| formula | symmetry | system | method | cell volume per atom [Å3/atom] | observed |
|---|---|---|---|---|---|
| LiNbO3-type ZnTiO3 | R3c, #161 | +1.5% equibiaxial strain in (0001) | DFT (r2SCAN) | 10 | - |
| orthorhombic MgCdSSe | Pmm2, #25 | - | DFT (r2SCAN) | 26 | - |
| rhombohedral La4Mg3Ga | R-3m, #166 | under an applied pressure of 2 GPa | BEEF-vdW | 29 | - |
| cubic AgBC4N4 | P-43m, #215 | uniaxially strained by -2% along [001] | DFT (LDA) | 18 | - |
| KBa2SbO5 | Immm | - | DFT (r2SCAN) | 18 | - |
| ZnSiN2 | R-3m | - | DFT (r2SCAN) | 9 | - |
| rhombohedral ScBiS3 | R3c, #161 | - | hybrid DFT (HSE06) | 24 | - |
| monoclinic Li2InAlS2Se2 | C2, #5 | - | DFT (r2SCAN) | 23 | - |
| orthorhombic LaYCu2Ga6 | Amm2, #38 | - | hybrid DFT (HSE06) | 19 | - |
| Sr2ZrTiO6 | C2/m | - | DFT (r2SCAN) | 13 | - |
| orthorhombic Sr2GeSe4 | Ama2, #40 | -0.75% equibiaxial strain in (001) | DFT-PBEsol | 28 | unstrained Sr2GeSe4 (Ama2): volume = 28.70 Å³/atom (diffraction) |
| AuIn | P21/m | - | rev-vdW-DF2 | 21 | - |
| hexagonal La2Zn3Cd | P-6m2, #187 | - | PET-OMat-S (machine-learned potential) | 24 | - |
| YHfSb | I4/mmm | - | r2SCAN+rVV10 | 25 | - |
| cubic Ti2CoAl | F-43m, #216 | - | SevenNet-l3i5 (machine-learned potential) | 14 | - |
| orthorhombic Ir2In2B | Immm, #71 | under an applied pressure of 4.5 GPa | MACE-MPA-0 (machine-learned potential) | 16 | - |